Calculated properties

* Al3As2Bi (space group Imm2): PBEsol (remark: without LO-TO splitting) highest optical phonon frequency at Γ 349 cm^-1
* Li3VS2Se2 (space group Cmm2): PBEsol G_VRH 5.21 GPa, modulus of elasticity (Hill average) 13.55 GPa, Poisson's ratio from the Hill-averaged bulk and shear moduli 0.302, longitudinal sound speed in the polycrystalline material 2.842 km/s, transverse wave speed c_T in a polycrystalline solid 1.514 km/s, Debye temperature derived from elastic moduli 168.2 K
* MgScNO (space group P4/mmm), -2.4% uniaxial strain along [001]: r2SCAN average strain perpendicular to the loading direction 0.588 %
* ruthenium monoboride (space group I41md): r2SCAN lattice constant a 2.835 Å, lattice parameter c 10.07 Å, D_calc 9.177 g/cm3, mean nearest-neighbor separation 2.168 Å
* Sr2Bi2O2Te3 (space group C2/m): HSE06 minimum optical phonon frequency ω_min at the Γ point (imaginary modes negative) 41.22 cm^-1
* MgZn3O4 (space group Cmmm), -0.8% uniaxial strain along [100]: GLLB-SC calculated lowest direct bandgap 2.977 eV; vs observed: MgZn3O4 (alloy, P63mc): band gap = 3.83 eV (film, optical absorption)
* SrRhGe3 (space group I4mm), at 2.5 GPa: PBEsol minimum optical phonon frequency ω_min at the Γ point (imaginary modes negative) 106.6 cm^-1
* MgZrIrIn (space group F-43m), +3% uniaxial strain along [110]: PBEsol minimum optical phonon frequency ω_min at the Γ point (imaginary modes negative) 119.1 cm^-1
* CaNbNO2 (space group P4mm): LDA (remark: doubtful) hole effective mass m_h* harmonically averaged over directions 0.595 m_0
* InAlTe3 (space group P21/m), +2.4% shear, axes [010] and [001]: DD-RSH-CAM calculated lowest direct bandgap 1.493 eV
* TaAgAl (space group P4/nmm): rMS-RPBEl DOS within ~0.2 eV of E_F 0.472 states/eV per atom
* RuCuO3 (space group Pmmm): r2SCAN DOS within ~0.2 eV of E_F 0.526 states/eV per atom